Within HSE06, a random mixed crystal of HgSe1−xTex (x = 0.381) (P3_221, trigonal) is found to have a computed band gap of 1.21 eV. A random mixed crystal of CaCu3MnTi3O12 (Im-3, cubic) was studied in HSE06, where its computed band gap equals 2.20 eV. M-TaYO4 was studied in r²SCAN, where its computed band gap equals 4.65 eV. Measurements on TaYO4 (C2/c) find a band gap of 5.0 eV (transmittance). Within HSE06, a random alloy of ZnSn0.625Si0.375As2 (I-42d) is found to have a computed band gap of 1.19 eV.